Simulation summary

Compound  Symmetry  System  Functional  Remark  Computed energy band gap [eV]  measured
VNb₂N₃  Immm  -  WC  -  0.0  -
BaCaZr₂O₆  I4̄2m  fixed SrCaZr₂O₆ cell  MS2  -  4.1  -
TiRuNiAl  P4mm  -  DFT (r2SCAN)  -  0.0  -
Zr₂SnPtS₈  C2/m  C2/m-type order, 33% pairs of dissimilar atoms  revPBE  doubtful: the gap is so narrow that the bands may be crossed or inverted  0.1  -
PbGe₂Te₃  P3̄m1  (0001)-plane biaxial strain: +1%, cell clamped out of plane  mBJ  -  0.8  -
hcp magnesium  P6₃/mmc  (0001)-plane biaxial strain: +2%, cell clamped out of plane  DFT (PBEsol)  -  0.0  unstrained Mg (hex, P63/mmc): band gap = 0 eV (a metal, no gap)
NiO (nickel oxide)  R3̄m  (112̄0)-plane biaxial strain: +2.4%, cell clamped out of plane  DFT (PBEsol)  -  0.7  unstrained NiO (R-3m): band gap = 4.0 eV (powder, O K-edge x-ray emission and absorption)
Sr₂IrO₄ (distrontium iridium tetroxide)  I4/mmm  fixed Sr₂HfO₄ cell  DFT (PBE)  -  0.0  unstrained Sr2IrO4 (I41/acd): optical gap = 0.3 eV (298 K, approximate value, optical conductivity)
Y₂HfGeO₇  Cm  +0.8% [010] uniaxial strain  DFT (PBE)  -  4.4  -
B3 silver bromide  -  biaxial ε_∥ = +1.5%, (001) plane  HSE06@PBE  -  2.4  unstrained AgBr (phase not stated): band gap = 2.7 eV (50 K)
WMoSi4  C2/m  +1% biaxial strain in the (001) plane  DFT (PBEsol)  -  0.0  -
InGaO3  R32  -2.25% biaxial strain in the (10-10) plane  HSE06@PBE  -  3.0  unstrained InGaO3 (β-Ga2O3 type, C2/m): band gap = 3.3 eV (approximate)
half-Heusler TiPtSn  F-43m  +3% biaxial strain in the (001) plane, other dimensions held  GW (G0W0@PBE)  -  0.9  -
Rh (rhodium)  -  at p = 5 GPa  DFT-LDA  -  0.0  Rh (Fm-3m) at ambient pressure: band gap = 0 eV (a metal, no gap)
Sn4S2TeSe  Pm  -2.4% biaxial strain in the (001) plane  HSE06@PBE  -  0.4  -
W₂AlC  P6₃/mmc  -  MS2  -  0.0  -
MnRhNiGe  F4̄3m  fixed MnRhNiSn cell  DFT (PBEsol)  -  0.0  -
TaWAs₂Cl₂  P6̄m2  -  optB88-vdW  -  0.0  -
Ni₄SiPd₃  Pm  fixed Ni₄SiGe₃ cell  DFT (PBEsol)  -  0.0  -
ScTaO₄ (scandium tantalate)  P4̄m2  fixed LuTaO₄ cell  WC  -  2.6  -
In3Al3AsSb5  Pmm2  -1% biaxial strain in the (001) plane  DFT (PBEsol)  -  0.4  -
rhombohedral lanthanum aluminate  -  -  DFT (PBE)  -  4.0  band gap = 5.6 eV (perovskite)
WP₂ (tungsten diphosphide)  Pa3̄  -  DFT (PBE)  -  0.0  WP2 (Cmc21): band gap = 0 eV (a metal, no gap)
HfTiSnSiO8  I-4m2  -  hybrid DFT (HSE06)  -  4.3  -